Volume: theory against experiment

### C22H24S4 (P-1)
| source | value | notes |
|---|---|---|
| r²SCAN+rVV10 | 9.781 Å³/atom | calculated |
| r²SCAN+D3(BJ) | 9.834 Å³/atom | calculated |
| SevenNet-l3i5+D3(BJ) (machine-learned potential) | 9.654 Å³/atom | calculated |
| measured | 10.50 Å³/atom | 293 K, diffraction |

### K2NiF4-type Cs2CdCl4 (I4/mmm)
| source | value | notes |
|---|---|---|
| r²SCAN | 33.98 Å³/atom | calculated |
| PET-OMat-S (machine-learned potential) | 35.45 Å³/atom | calculated |
| GGA-PBEsol | 32.81 Å³/atom | calculated |
| r²SCAN+rVV10 | 32.95 Å³/atom | calculated |
| HSEsol | 32.7 Å³/atom | calculated |
| vdW-DF2 | 36.42 Å³/atom | calculated |
| measured | 33.36 Å³/atom | diffraction |

### BaYAgSe3 (Cmcm)
| source | value | notes |
|---|---|---|
| GGA-PBE | 27.47 Å³/atom | calculated |
| GAM | 29.16 Å³/atom | calculated |
| the RPA on the volume (on r²SCAN's orbitals) | 26.68 Å³/atom | calculated |
| MACE-MPA-0 (machine-learned potential) | 27.61 Å³/atom | calculated |
| r²SCAN | 27.23 Å³/atom | calculated |
| HSE | 27.18 Å³/atom | calculated |
| GGA-PBEsol | 25.92 Å³/atom | calculated |
| DFT-LDA | 25.17 Å³/atom | calculated |
| measured | 26.36 Å³/atom | diffraction |

### C7H8Cl2O4 (C2)
| source | value | notes |
|---|---|---|
| rVV10 | 11 Å³/atom | calculated |
| HSE06+D3 | 11.35 Å³/atom | calculated |
| r²SCAN+D3(BJ)-ATM | 11.28 Å³/atom | calculated |
| r²SCAN+rVV10 | 10.94 Å³/atom | calculated |
| r²SCAN+D3(BJ) | 11.15 Å³/atom | calculated |
| MACE-MPA-0+D3(BJ) (machine-learned potential) | 12.54 Å³/atom | calculated |
| measured | 11.42 Å³/atom | 100 K, diffraction |

### PdF3 (R-3c)
| source | value | notes |
|---|---|---|
| PET-OMat-S (machine-learned potential) | 13.76 Å³/atom | calculated |
| GGA-PBEsol | 13.34 Å³/atom | calculated |
| rMS-RPBEl | 14.82 Å³/atom | calculated |
| MACE-MPA-0 (machine-learned potential) | 14.6 Å³/atom | calculated |
| optB88-vdW | 12.76 Å³/atom | calculated |
| r²SCAN | 13.06 Å³/atom | calculated |
| BLYP | 14.06 Å³/atom | calculated |
| measured | 12.78 Å³/atom | diffraction |

### BiVO2(SeO3)2 (P21/c)
| source | value | notes |
|---|---|---|
| r²SCAN+rVV10 | 13.53 Å³/atom | calculated |
| AM05 | 14.14 Å³/atom | calculated |
| PBE0 | 14.37 Å³/atom | calculated |
| vdW-DF3-opt2 | 13.71 Å³/atom | calculated |
| HSEsol | 13.43 Å³/atom | calculated |
| r²SCAN+D4 | 13.63 Å³/atom | calculated |
| GGA-PBEsol | 13.67 Å³/atom | calculated |
| r²SCAN | 13.87 Å³/atom | calculated |
| measured | 13.71 Å³/atom | 293 K, diffraction |

### Cs2Mo3O9(TeO3) (P63)
| source | value | notes |
|---|---|---|
| r²SCAN | 16.31 Å³/atom | calculated |
| measured | 16.10 Å³/atom | 293 K, diffraction |

### CaHPO4·2H2O (Cc)
| source | value | notes |
|---|---|---|
| r²SCAN+rVV10 | 9.14 Å³/atom | calculated |
| measured | 9.45 Å³/atom | 275 K, diffraction |
| measured | 9.35 Å³/atom | 80 K, diffraction |
| measured | 9.40 Å³/atom | 200 K, diffraction |
| measured | 9.41 Å³/atom | 225 K, diffraction |

### (NH4)2Cu3(PO3F)4 (P21/c)
| source | value | notes |
|---|---|---|
| r²SCAN+U+rVV10 | 9.98 Å³/atom | calculated |
| r²SCAN+rVV10 | 9.98 Å³/atom | calculated |
| measured | 10.22 Å³/atom | 120 K, diffraction |

### SmRuGe (Pnma)
| source | value | notes |
|---|---|---|
| r²SCAN | 19.26 Å³/atom | calculated |
| measured | 19.11 Å³/atom | diffraction |

### pyrite-type CoSe2
| source | value | notes |
|---|---|---|
| GGA-PBEsol | 15.69 Å³/atom | calculated |
| DFT-LDA | 15.3 Å³/atom | calculated |
| r²SCAN+rVV10 | 16.7 Å³/atom | calculated |
| GGA-PBE | 16.66 Å³/atom | calculated |
| PBE0 | 17.82 Å³/atom | calculated |
| HSE | 17.74 Å³/atom | calculated |
| vdW-DF3-opt2 | 16.18 Å³/atom | calculated |
| r²SCAN | 16.99 Å³/atom | calculated |
| measured | 16.76 Å³/atom | diffraction |

### Dy2MgSi2 (P4/mbm)
| source | value | notes |
|---|---|---|
| r²SCAN | 21.53 Å³/atom | calculated |
| GGA-PBE | 21.64 Å³/atom | calculated |
| measured | 21.36 Å³/atom | diffraction |

### Ba3Pb2(BO3)3Cl (C2221)
| source | value | notes |
|---|---|---|
| r²SCAN | 16.7 Å³/atom | calculated |
| r²SCAN+rVV10 | 16.36 Å³/atom | calculated |
| measured | 16.68 Å³/atom | 296 K, diffraction |

### beta-AgI3O8
| source | value | notes |
|---|---|---|
| r²SCAN | 16.35 Å³/atom | calculated |
| r²SCAN+rVV10 | 15.6 Å³/atom | calculated |
| measured | 16.15 Å³/atom | 293 K, diffraction |

### Mo4O11 (Pnma)
| source | value | notes |
|---|---|---|
| r²SCAN+U | 15.4 Å³/atom | calculated |
| r²SCAN | 15.21 Å³/atom | calculated |
| HSE | 15.05 Å³/atom | calculated |
| measured | 15.04 Å³/atom | diffraction |

### LiCrGe2O6 (P21/c)
| source | value | notes |
|---|---|---|
| DFT-LDA | 10.33 Å³/atom | calculated |
| HSEsol | 10.57 Å³/atom | calculated |
| r²SCAN | 10.83 Å³/atom | calculated |
| vdW-DF-cx | 10.81 Å³/atom | calculated |
| GGA-PBE | 11.21 Å³/atom | calculated |
| GGA-PBEsol | 10.76 Å³/atom | calculated |
| HSE | 10.88 Å³/atom | calculated |
| optB86b-vdW | 10.9 Å³/atom | calculated |
| measured | 10.79 Å³/atom | 295 K, diffraction |